DFT results

## BiSBr (bismuth sulfide bromide) (space group Pmmn), no spin
r2SCAN+rVV10 results
enthalpy of formation: -0.59 eV atom⁻¹
experimental value: BiSBr (Pnma): formation enthalpy = -168 kJ/mol, or -0.581 eV per atom (give or take 0.02, at 298 K, from decomposition pressures)

## tetragonal germanium monophosphide
DFT-PBEsol results
enthalpy of formation: -0.02 eV atom⁻¹
experimental value: GeP (C2/m): formation enthalpy = -21 kJ/mol (298.15 K)

## LiF (space group Fm-3m)
r2SCAN+rVV10 results
enthalpy of formation: -3.20 eV atom⁻¹
experimental value: formation enthalpy = -616 kJ/mol, or -3.192 eV/atom (298 K)

## Pt2Ac (space group P6/mmm)
DFT-PBE results
enthalpy of formation: -1.00 eV atom⁻¹

## double perovskite MnNiTl2O6
r2SCAN+U results
enthalpy of formation: -1.24 eV atom⁻¹

## La3O4Br (space group P4/mmm)
DFT-r2SCAN results
enthalpy of formation: -3.52 eV atom⁻¹

## La2(CN2)3 (space group R-3c)
DFT-r2SCAN results
enthalpy of formation: -0.88 eV atom⁻¹
experimental value: La2(CN2)3 (phase not stated): formation enthalpy = -229 kcal/mol, or -0.903 eV/atom (298 K)

## B2 CdCa (space group Pm-3m)
DFT-r2SCAN results
enthalpy of formation: -0.37 eV atom⁻¹

## CdPtSb (space group F-43m)
DFT-r2SCAN results
enthalpy of formation: -0.41 eV atom⁻¹

## In4Mg3Ca (space group P4/mmm)
DFT-PBEsol results
enthalpy of formation: -0.23 eV atom⁻¹

## LaRhSb (space group Pnma)
r2SCAN+rVV10 results
enthalpy of formation: -1.10 eV atom⁻¹

## HfOS (hafnium oxysulfide) (space group R-3m)
DFT-r2SCAN results
enthalpy of formation: -2.77 eV atom⁻¹

## GaTi2Sb3 (space group P-4m2)
DFT-r2SCAN results
enthalpy of formation: -0.42 eV atom⁻¹

## GaSbO4 (gallium antimonate) (space group P2_12_12)
DFT-r2SCAN results
enthalpy of formation: -1.78 eV atom⁻¹

## NiAs-type beryllium selenide
DFT-r2SCAN results
enthalpy of formation: -0.37 eV atom⁻¹

## TiY2Sb3 (space group R-3m)
DFT-PBE results
enthalpy of formation: -0.87 eV atom⁻¹

## InHgMg (space group Imm2)
DFT-r2SCAN results
enthalpy of formation: -0.08 eV atom⁻¹

## β-strontium carbodiimide
DFT-r2SCAN results
enthalpy of formation: -0.98 eV atom⁻¹
experimental value: SrCN2 (phase not stated): formation enthalpy = -72.5 kcal/mol (298 K)

## wurtzite CdO (space group P63mc)
DFT-HSE06 results
enthalpy of formation: -1.02 eV atom⁻¹
experimental value: CdO (Fm-3m): formation enthalpy = -258.4 kJ/mol (298 K, Kubaschewski thermochemical tables)

## BeLiSb (space group F-43m)
r2SCAN+rVV10 results
enthalpy of formation: -0.34 eV atom⁻¹

## TlRbBr2 (space group Fm-3m)
r2SCAN+rVV10 results
enthalpy of formation: -1.47 eV atom⁻¹

## Y2N (space group R-3m)
DFT-r2SCAN results
enthalpy of formation: -1.23 eV atom⁻¹

## RbB2F7 (space group Cm)
r2SCAN+rVV10 results
enthalpy of formation: -3.17 eV atom⁻¹

## TaLuC (space group P3m1)
r2SCAN+rVV10 results
enthalpy of formation: -0.45 eV atom⁻¹